{"compound": "triclinic Na₂CoSi₄O₁₀", "space_group": "P1̄, no. 2", "method": "r²SCAN+U", "shear modulus of elasticity [GPa]": 36.4, "Young's modulus [GPa]": 89.5, "Poisson's ratio σ": 0.23, "ρ_calc [g/cm^3]": 2.89, "bulk modulus [GPa]": 44.0, "A^U": 1.8}
{"compound": "TiNbPt2", "space_group": "P4/mmm", "method": "DFT-r2SCAN", "formation energy [eV atom⁻¹]": -0.84}
{"compound": "FeZrF6", "space_group": "Immm", "method": "r²SCAN+U", "net spin moment [Bohr magnetons per atom]": 0.00}
{"compound": "cubic cesium strontium vanadium iodide Cs₂SrVI₆", "space_group": "Fm3̄m, no. 225", "method": "r²SCAN+U+rVV10 shifted to the HSE06 gap", "refractive index in the long-wavelength limit": 1.88, "optical permittivity ε_opt": 3.54, "real part of the complex refractive index at 589 nm": 1.93, "V-number": 25, "direct absorption edge (α = 1 μm⁻¹) [eV]": 4.58, "calculated absorption threshold measured from the band-gap energy [eV]": 0.92}
{"compound": "monoclinic La₂Rh₂Al₃ intermetallic", "space_group": "C2/m, no. 12", "method": "DFT-r2SCAN", "bulk elastic modulus [GPa]": 90}
{"compound": "monoclinic Co₂O(CO₃)₂", "space_group": "C2, no. 5", "method": "r²SCAN+U", "dNN(C–O) [angstrom]": 1.26, "dNN(Co–O) [angstrom]": 1.72}
{"compound": "tetragonal Ag₄Zn₂Sn intermetallic", "space_group": "I4/mmm, no. 139", "method": "DFT-r2SCAN", "ρλ along the worst axis [×10⁻¹⁶ Ω m²]": 11.7}
{"compound": "Na3CeSb2S6", "space_group": "C2/m", "method": "DFT-r2SCAN", "electron occupation of the 3p subshell per sulfur atom": 4.8, "centroid of the occupied S 3p PDOS (E_VBM = 0) [eV]": -3.42}
{"compound": "orthorhombic cadmium fluoride Cd₃F₄", "space_group": "Cmmm, no. 65", "method": "DFT-r2SCAN", "formation energy [eV atom⁻¹]": -2.09}
{"compound": "monoclinic Zr₂Cr₃Mn intermetallic", "space_group": "C2/m, no. 12", "method": "DFT-r2SCAN", "mean Zr Bader volume [Å³]": 16.1, "mean Cr Bader volume [Å³]": 16.6, "mean Mn Bader volume [Å³]": 17.5}
{"compound": "CaGa2Bi2", "space_group": "R-3m", "method": "r²SCAN+rVV10", "interband threshold energy Eib [eV]": 0.31, "solar absorptance αs (opaque) [%]": 54, "luminous transmittance of a 10 nm thick film [%]": 20, "spectral width of the hyperbolic regime [eV]": 0.00, "mean imaginary dielectric constant ε₂ due to interband transitions at wavelengths of 800 to 2500 nm": 6.9}
{"compound": "β-strontium monoaluminate", "space_group": "P6₃, no. 173", "method": "GW (G0W0 from r²SCAN)", "calculated band gap Eg [eV]": 7.19, "experimental value": "SrAl2O4 (P21): optical gap 6.5 eV (onset of fundamental absorption in VUV spectra)"}
{"compound": "TbFe2B2", "space_group": "I4/mmm", "method": "DFT-r2SCAN", "remark": "metallic, and in good metals electrons carry most of the heat", "Pugh's ratio B/G": 2.04, "vl [km s⁻¹]": 5.31, "speed of sound (transverse waves) [km s⁻¹]": 2.89, "average elastic wave velocity vm [km s⁻¹]": 3.23, "θD [K]": 419, "κ_min [W/mK]": 1.2}
{"compound": "orthorhombic Tl₂VBrCl₅", "space_group": "Imm2, no. 44", "method": "DFT-HSE06", "largest sphere-integrated V moment magnitude [Bohr magnetons]": 0.95}
{"compound": "monoclinic C₈H₁₂CdN₆O₄S₂", "space_group": "P2₁/c, no. 14", "method": "r²SCAN+rVV10", "elastic constant C44 [GPa]": 8.1, "elastic constant C55 [GPa]": 10.8, "elastic constant C66 [GPa]": 4.4, "elastic constant C15 [GPa]": -1.3, "elastic constant C25 [GPa]": -0.7, "elastic constant C35 [GPa]": -5.6}
{"compound": "monoclinic yttrium scandium zirconium phosphide Y₂ScZrP₄", "space_group": "P2/m, no. 10", "method": "DFT-r2SCAN", "real dielectric function ε1(633 nm)": 9.7, "imaginary part of the relative permittivity at 633 nm": 8.9}
{"compound": "orthorhombic francium copper indium fluoride FrCuInF₆", "space_group": "Imma, no. 74", "method": "DFT-r2SCAN", "calculated Eg (direct) [eV]": 1.18, "calculated E_gap with SO coupling [eV]": 1.13}
{"compound": "tetragonal LaBiCu₂O₂Se₂", "space_group": "P4mm, no. 99", "method": "DFT-r2SCAN", "electron density-of-states effective mass [m₀]": 0.24, "effective density of states in the conduction band at 300 K [cm^-3]": 3e+18, "energy distance from the lowest conduction band to the next [eV]": 1.31, "hole effective mass [m₀]": 1.2, "valence band DOS mass [m₀]": 3.9, "effective density of states at the valence band edge at 300 K [cm^-3]": 1.9e+20}
{"compound": "tetragonal barium palladium tin selenide BaPd₂SnSe₄", "space_group": "I4̄2m, no. 121", "method": "r²SCAN+rVV10", "dNN(Pd–Se) [angstrom]": 2.55, "dNN(Sn–Se) [angstrom]": 2.60, "dNN(Ba–Se) [angstrom]": 3.30}
{"compound": "monoclinic barium vanadium sulfide Ba₃V₄S₁₃", "space_group": "C2/c, no. 15", "method": "r²SCAN+rVV10", "volume [Å³ per atom]": 26.4}
{"compound": "Rb5Nb2S4Br9", "space_group": "Immm", "method": "r²SCAN+rVV10", "electron occupation of the 4p subshell per rubidium atom": 6.0, "centroid of the occupied Rb 4p PDOS (E_VBM = 0) [eV]": -10.38, "electron occupation of the 4d subshell per niobium atom": 3.9, "electron occupation of the 3p subshell per sulfur atom": 4.2, "electron occupation of the 4p subshell per bromine atom": 5.6, "centroid of the occupied Br 4p PDOS (E_VBM = 0) [eV]": -2.33}
{"compound": "trigonal Rb₂Zr(PO₄)₂", "space_group": "P3̄, no. 147", "method": "DFT-r2SCAN", "formation energy [eV atom⁻¹]": -2.82}
{"compound": "Pd12Au6Al", "space_group": "R-3", "method": "DFT-r2SCAN", "electronic density of states N(EF) with SO coupling [per eV per atom]": 0.79}
{"compound": "monoclinic europium iron chloride EuFe₂Cl₈", "space_group": "P2/c, no. 13", "method": "r²SCAN+U+rVV10", "net spin moment [Bohr magnetons per atom]": 0.00}
{"compound": "monoclinic La₈FeSn₂ intermetallic", "space_group": "C2/m, no. 12", "method": "DFT-r2SCAN", "net spin moment [Bohr magnetons per atom]": 0.13}
{"compound": "triclinic C₁₀H₂₂Br₂N₄O₂", "space_group": "P1̄, no. 2", "method": "r²SCAN+rVV10", "hole mass 27° off the bc-plane normal [m₀]": 11, "hole mass mh at 11 degrees from [101̄] [m₀]": 24, "hole effective mass at 11° from the normal to the ac plane [m₀]": 40}
{"compound": "monoclinic C₅H₁₀N₂O₆", "space_group": "P2₁, no. 4", "method": "r²SCAN+rVV10", "elastic constant C44 [GPa]": 11.1, "elastic constant C55 [GPa]": 6.1, "elastic constant C66 [GPa]": 5.7, "elastic constant C15 [GPa]": 0.3, "elastic constant C25 [GPa]": 3.4, "elastic constant C35 [GPa]": 2.6}
{"compound": "monoclinic Ca₂Rh₂In₃Sn intermetallic", "space_group": "Cm, no. 8", "method": "DFT-r2SCAN", "shear modulus of elasticity [GPa]": 31.8, "Young's modulus [GPa]": 83.2, "Poisson's ratio σ": 0.31, "ρ_calc [g/cm^3]": 7.00, "bulk modulus [GPa]": 71.2, "A^U": 0.91}
{"compound": "Al2Np2O5", "space_group": "P4/mmm", "method": "r²SCAN+U", "electron occupation of the 3p subshell per aluminum atom": 0.8, "centroid of the occupied Al 3p PDOS (E_VBM = 0) [eV]": -5.88, "electron occupation of the 6d subshell per neptunium atom": 1.4, "centroid of the occupied Np 6d PDOS (E_VBM = 0) [eV]": -5.22, "electron occupation of the 5f subshell per neptunium atom": 4.3, "centroid of the occupied Np 5f PDOS (E_VBM = 0) [eV]": -1.39}
{"compound": "Ba6Ag2Al", "space_group": "Fmmm", "method": "r²SCAN+rVV10", "aluminum site moment [Bohr magnetons]": -0.06}
{"compound": "trigonal sodium lithium tantalum sulfide NaLiTa₂S₄", "space_group": "P3̄m1, no. 164", "method": "DFT-HSE06", "calculated Eg (direct) [eV]": 2.03, "calculated E_gap with SO coupling [eV]": 1.05, "calculated lowest direct bandgap including spin-orbit interaction [eV]": 1.88}
{"compound": "trigonal Hf₄CP₂N", "space_group": "P3̄m1, no. 164", "method": "DFT-r2SCAN", "electron occupation of the 5d subshell per hafnium atom": 2.8, "occupied Hf 5d band centre relative to EF [eV]": -3.51, "electron occupation of the 2p subshell per carbon atom": 3.4, "occupied C 2p band centre relative to EF [eV]": -3.37, "electron occupation of the 3p subshell per phosphorus atom": 3.8, "occupied P 3p band centre relative to EF [eV]": -3.48}